Within DSH, ordered Al1.5In0.5SiS in C2 is found to have a computed bandgap of 1.94 eV.

Within HSE12, Te2O2SeS in Pm is found to have a computed bandgap of 2.37 eV.

In the lab, LaIr3B2 (P6/mmm) shows a band gap of 0 eV (a metal, no gap). LaIr3B2 in P6/mmm was studied in HSE (remark: doubtful: it relaxed to a cell whose proportions differ from the given one's by over 8%), where its computed bandgap equals 0.00 eV.

Within GGA-PBEsol, K2TiH5 in P4/mmm (on the lattice of K2CrH5) is found to have a computed bandgap of 0.00 eV.

Ga2BiSbO8 in Immm (on the lattice of Al2BiSbO8) was studied in HSE, where its computed bandgap equals 2.32 eV.

Experimentally, LiO (P63/mmc) has an optical gap of 3.0 eV (powder, 295 K, UV/Vis diffuse reflectance). Within HSE, LiO in P-6m2 is found to have a computed bandgap of 3.72 eV.

Within HSE, MoPt3 in R-3m is found to have a computed bandgap of 0.00 eV.

In3P2As in P-3m1 (+1% uniaxial strain along [0001], other dimensions held) was studied in r2SCAN+D3(BJ), where its computed bandgap equals 0.00 eV.

Within HSE, Sn4PbGeS2Te4 in Cm is found to have a computed bandgap of 0.35 eV.

Measurements on unstrained Cu2SiS3 (Cc) find a band gap of 2.56 eV (powder). monoclinic Cu2SiS3 in Cc (+2.4% uniaxial strain along [001]) was studied in GGA-PBEsol, where its computed bandgap equals 1.02 eV.

Within GGA-PBEsol, Zr2CoIr3In2 in C222 (+1% biaxial strain in the (010) plane) is found to have a computed bandgap of 0.00 eV.

In the lab, Ba2BiNbO6 (double perovskite, R-3) shows a band gap of 2.8 eV (film, 300 K, UV-vis-NIR absorption). Ba2BiNbO6 in C2/m (+1.6% uniaxial strain along [001], other dimensions held) was studied in AM05, where its computed bandgap equals 2.06 eV.

Within HSE, Ba2LiAuAs2 in P-6m2 is found to have a computed bandgap of 0.00 eV.

W2InGaO8 in Imm2 was studied in HSE (remark: doubtful: the run may have ended in a false, metastable or unconverged electronic or spin state), where its computed bandgap equals 0.00 eV.

Within HSE, Sr2P2O2S3 in C2/m is found to have a computed bandgap of 1.52 eV.

Within HSE, ordered BaTe0.75Se0.25 in Pm-3m is found to have a computed bandgap of 2.42 eV.